Computed values

[PET-MAD-S 1.6 (machine-learned potential)] ordered RbCuS₀.₅Se₀.₅ (space group Amm2): shear modulus (Hill average) = 8.78 GPa, Young's modulus (Hill average) = 22.59 GPa, highest zone-centre vibration of the computed cell = 405.6 cm⁻¹, Poisson's ratio (Hill average) = 0.286, longitudinal speed of sound in a polycrystal = 2.861 km/s, transverse speed of sound in a polycrystal = 1.565 km/s
[GGA-PBEsol] Ag2AlGaO4 (space group P-3m1), 3 + 3 superlattice: hole mass (harmonic mean over directions) = 0.909 m_e, shear modulus (Hill average) = 56.00 GPa, Young's modulus (Hill average) = 150.8 GPa, Poisson's ratio (Hill average) = 0.346
[PET-OMAD-S (machine-learned potential)] Ti₂TaNbC₃ (space group P2₁/m), 2 + 2 superlattice: shear modulus (Hill average) = 133.0 GPa, Young's modulus (Hill average) = 331.5 GPa, Poisson's ratio (Hill average) = 0.246, longitudinal speed of sound in a polycrystal = 6.949 km/s, transverse speed of sound in a polycrystal = 4.032 km/s, elastic Debye temperature = 585.8 K
[rVV10] YLuTa₂S₈ (space group P2/m), 1 + 1 superlattice: bulk modulus = 38 GPa
[vdW-DF2] TiPtSi2 (space group Cmcm): density of states within about 0.4 eV of the Fermi level = 0.364 states/eV per atom
[PET-OMat-S (machine-learned potential)] Fe₂RuRhPt₂ (space group P4mm), 1 + 1 superlattice (remark: not the ground state): formation energy = -0.06 eV per atom
[PET-MAD-S 1.6 (machine-learned potential)] Sc₂SnS (space group R3̄m): volume = 20.7 Å³ per atom
[GGA-PBEsol] rock-salt TiN (space group Fm-3m): formation energy = -1.96 eV per atom [observed: formation enthalpy = -337.6 kJ/mol (osbornite, 298 K)]
[MACE-MPA-0 (machine-learned potential)] PdPt₂NiSiGe (space group P3m1), 4 + 4 superlattice: volume = 14.9 Å³ per atom
[WC] TaN (space group P63/mmc): density of states within about 0.4 eV of the Fermi level = 0.181 states/eV per atom
[ωB97X] AgGa₃AsPSe₂ (space group Pmm2), 3 + 3 superlattice: theoretical band gap = 5.73 eV
[HSEsol] BaS₃ (space group Aea2): theoretical band gap = 2.12 eV [observed: BaS3 (P-421m): band gap = 2.51 eV (nanostructure, diffuse reflectance)]
[r²SCAN] CoGaGe (space group Pnma): theoretical band gap = 0.00 eV
[SCAN] ordered PtPdSi₀.₅Ge₀.₅ (space group P4mm), 1 + 1 superlattice: theoretical band gap = 0.00 eV
[r²SCAN] SrLiIn₂Sn (space group I4mm): density = 5.520 g/cm³, mean distance to the nearest neighbour = 2.901 Å, lattice constant a = 4.613 Å, lattice constant c = 12.52 Å, mean distance from Li to its 5 nearest neighbours = 2.785 Å
[rev-vdW-DF2] 3R-NbSe₂: elastic constant C33 = 47.63 GPa, elastic constant C44 = 9.98 GPa, Poisson's ratio (Hill average) = 0.269
[AM05] Ir₃Co (space group I4/mmm) (remark: doubtful: it includes the strain energy of another functional's geometry): formation energy = 0.01 eV per atom
[GFN1-xTB (tight binding)] WNbSe₂S₂ (space group P6̄m2), 2 + 2 superlattice (remark: doubtful: it relaxed to a cell whose proportions differ from the given one's by over 8%): volume = 17.3 Å³ per atom
[LDA] TiAg (space group Pmma) (remark: doubtful: it includes the strain energy of another functional's geometry): formation energy = 0.09 eV per atom [observed: TiAg (P4/nmm): formation enthalpy = -3.199 kJ/mol, or -0.01658 eV/atom (powder, direct synthesis calorimetry)]
[GGA-PBEsol] AlAg (space group P-6m2), 3 + 3 superlattice: bulk modulus = 100 GPa
[r²SCAN] Nb2SeS (space group Pmm2), 1 + 1 superlattice: formation energy = -0.89 eV per atom
[GGA-PBEsol] TaPdPtNi (space group P4/mmm), 2 + 2 superlattice: reflectance at 589 nm = 56.53 %, refractive index at 589 nm = 5.079, extinction coefficient at 589 nm = 3.127, refractive index at 193 nm = 1.318, extinction coefficient at 193 nm = 2.280
[rev-vdW-DF2] Co₂CuAl₂ (space group I4mm): density of states within about 0.4 eV of the Fermi level = 0.595 states/eV per atom
[r²SCAN] Cu₃AsSe₂S₂ (space group P4̄2m), 2 + 2 superlattice: density of states within about 0.4 eV of the Fermi level = 0.389 states/eV per atom
[GGA-PBEsol] Co₄NiAg (space group Amm2): density of states within about 0.4 eV of the Fermi level = 1.050 states/eV per atom, spin polarisation near the Fermi level = -69.04 %, largest spin moment on one atom = 1.691 μB
[HSE06] Y₃TiO (space group Pm3̄m) (remark: doubtful): largest spin moment on one atom = 1.472 μB
[r²SCAN] Co₂ZrGe₂ (space group I4/mmm): formation energy = -0.45 eV per atom
[r²SCAN] TiNbC (space group P3̄m1), 2 + 2 superlattice: density = 6.188 g/cm³, mean distance to the nearest neighbour = 2.150 Å, lattice constant a = 3.094 Å, lattice constant c = 9.891 Å, mean distance from Ti to its 3 nearest neighbours = 2.133 Å, mean distance from Nb to its 3 nearest neighbours = 2.186 Å
[PET-MAD-S 1.6 (machine-learned potential)] Pd2AuSn (space group Fm-3m): volume = 17.0 Å³ per atom
[PET-OMat-S (machine-learned potential)] Ni₄SnBiSb₂ (space group Pmm2), 2 + 2 superlattice: volume = 17.5 Å³ per atom
[GGA-PBEsol] SrCo₂Ga (space group Pmmn): spin polarisation near the Fermi level = -42.48 %, largest spin moment on one atom = 1.231 μB
[SevenNet-l3i5 (machine-learned potential)] Cu₃Ag₃Al₂ (space group P2₁/m), 2 + 2 superlattice: shear modulus (Hill average) = 20.54 GPa, Young's modulus (Hill average) = 58.05 GPa, Poisson's ratio (Hill average) = 0.413, longitudinal speed of sound in a polycrystal = 4.189 km/s, transverse speed of sound in a polycrystal = 1.610 km/s, elastic Debye temperature = 221.0 K